Calculated properties

## t-PtBi$_2$, (10$\bar{1}$0) face, 5.8 Å film
DFT (PBE) results
specific surface energy: 0.6 J/m²

## SiAl2 (I4/mmm)
DFT (PBE) results
N(E) within ~0.4 eV of E$_F$: 0.386 states/eV per atom

## SrAg4Sb2 (R-3m), Cd substituting for Ag (14-fold site), 25% Cd
WC results
N(E) within ~0.4 eV of E$_F$: 0.251 states/eV per atom

## hexagonal MoSeTe (P6$_3$mc), two-dimensional crystal, 1 layer
rev-vdW-DF2 results
nearest-neighbor distance averaged over all atoms: 2.605 Å
distance between the outermost atomic planes: 3.483 Å
unit-cell parameter a: 3.417 Å

## monoclinic Pb$_6$SSe$_5$ (P2/m), $\mathrm{In_{Pb}}$ defect (site 2 of 4), 8.33% In
DFT (PBE) results
remark: doubtful
total magnetization of the cell: 0.204 Bohr magnetons
largest single-site spin moment (m$_{max}$): 0.046 Bohr magnetons

## CoNiAg2Cu4 (Pm)
DFT (LDA) results
remark: doubtful: it includes the strain energy of another functional's geometry
formation energy referenced to the P3m1 phases of CoAgCu$_2$ and NiAgCu$_2$: 10.59 meV atom⁻¹

## La$_2$Ti$_2$O$_7$ pyrochlore
DFT (r2SCAN) results
ΔH$_f$: -3.6 eV/atom

## BiSbTe$_3$, $\mathrm{As_{Te}}$ defect (next to 2 Bi and 1 Sb) in a sheet, 1 in 12
DFT (PBE) results
work function φ: 5.1 eV

## rhombohedral Al$_5$PAs$_3$Sb (R3m), (11$\bar{2}$0) face, 8.1 Å film
DFT (LDA) results
remark: doubtful: it includes the strain energy of another functional's geometry
specific surface energy: 0.9 J/m²

## zinc-blende HgSe (F-43m), (110) surface, 13.1 Å film
SevenNet-0 (machine-learned potential) results
specific surface energy: 0.1 J/m²

## hexagonal LaPtIn (P$\bar{6}$2m), (10$\bar{1}$0) face, 19.8 Å film
DFT (r2SCAN) results
specific surface energy: 1.1 J/m²

## trigonal Ge$_{18}$SnC$_5$ (P31m)
GFN1-xTB (tight binding) results
remark: doubtful: the cell and its end members may not have kept one structure
formation energy referenced to the P3m1 phases of Ge$_3$Sn and Ge$_3$C: 1.725 meV atom⁻¹

## HfZrN2 (P-6m2), O substituting for N, under -1.2% of biaxial strain in the (0001) plane, 5.56% O
DFT (PBEsol) results
unit-cell parameter a: 3.104 Å
unit-cell edge length c: 5.452 Å
average distance from the dopant site to its 6 nearest neighbors: 2.284 Å
per-atom volume change ΔV/V$_0$: 0.107 %

## rhombohedral Sb₂SSeTe (R3m), neutral Se antisite on the Sb site (Se_{Sb}) (6-fold site), 35-atom cell, from the pure elements
PET-OMat-S+D3(BJ) (machine-learned potential) results
E$_{form}$: 1.3 eV

## PtNiGeSi, (010)-oriented film, about 12 Å thick, with Ir for the outermost Pt
WC results
computed bandgap: 0.0 eV

## thortveitite (Sc$_2$Si$_2$O$_7$) (C2/m)
MACE-MPA-0 (machine-learned potential) results
V/N: 12 Å³ per atom
measured: volume 11.47 Å³/atom (diffraction)

## HgSO$_4$, $\mathrm{Al_{Hg}}$ defect in a sheet, 1 in 4
DFT (PBE) results
total magnetization of the cell: 1 Bohr magnetons

## rhombohedral CdSiN$_2$ (R3m), (11$\bar{2}$0) face, 6.3 Å film
WC results
CBM depth below vacuum: 4.4 eV

## h-TiAl$_2$
EAM (force field) results
V/N: 17 Å³ per atom
measured: volume 16.09 Å³/atom (diffraction)

## ZnSiN2 (P3m1), (11-20) surface, 9.1 Å film
PW91 results
computed lowest direct bandgap: 1.054 eV

## hexagonal YNbN$_2$S (P$\bar{6}$m2), (11$\bar{2}$0) face, 3.6 Å film
DFT (PBEsol) results
CBM depth below vacuum: 4.7 eV

## monoclinic ordered Mg$_{0.5}$Cd$_{0.5}$I$_2$ (P2$_1$/m)
PBE+D3(BJ) results
ΔH$_f$: -1.1 eV/atom

## rock-salt TaC, (001) face, 4.4 Å film
DFT (LDA) results
N(E) within ~0.2 eV of E$_F$: 0.361 states/eV per atom

## tetragonal CSi$_3$ (P$\bar{4}$m2), $\mathrm{V_{C}}^{0}$ defect, 32-atom cell
DFT (LDA) results
N(E) within ~0.4 eV of E$_F$: 0.253 states/eV per atom

## trigonal W$_2$Mo$_2$S$_3$Se$_5$ (P3m1), $\mathrm{In_{W}}$ defect (next to 6 Se), 1 in 6
PET-OMat-S+D3(BJ) (machine-learned potential) results
ΔE$_{sub}$: 3.9 eV

## cubic Cs$_2$PtH$_6$ (Fm$\bar{3}$m), $\mathrm{Fe_{Pt}}$ defect, 1 in 4
DFT (PBE) results
total magnetization of the cell: 1.999 Bohr magnetons
largest single-site spin moment (m$_{max}$): 2.115 Bohr magnetons

## orthorhombic PbSe (Cmcm), two-dimensional crystal, 1 layer
rev-vdW-DF2 results
cleaving energy: 0.4 J/m²

## monoclinic ordered Ta$_{0.75}$Nb$_{0.25}$N (C2)
RPBE results
V/N: 11 Å³ per atom

## orthorhombic Ca₂SeSO₆ (Pmn2₁)
HSE06@PBE results
computed bandgap: 5.7 eV

## orthorhombic RhCo (Pmmn), (100) face, 7.8 Å film
DFT (LDA) results
specific surface energy: 3.1 J/m²

## tetragonal ordered In$_{0.25}$Al$_{0.75}$As (I4/mmm), (100) face, 8.1 Å film
DFT (PBEsol) results
work function φ: 4.7 eV

## TaGa3 (I4/mmm), (100) surface, 3.8 Å film
DFT (PBEsol) results
N(E) within ~0.2 eV of E$_F$: 0.906 states/eV per atom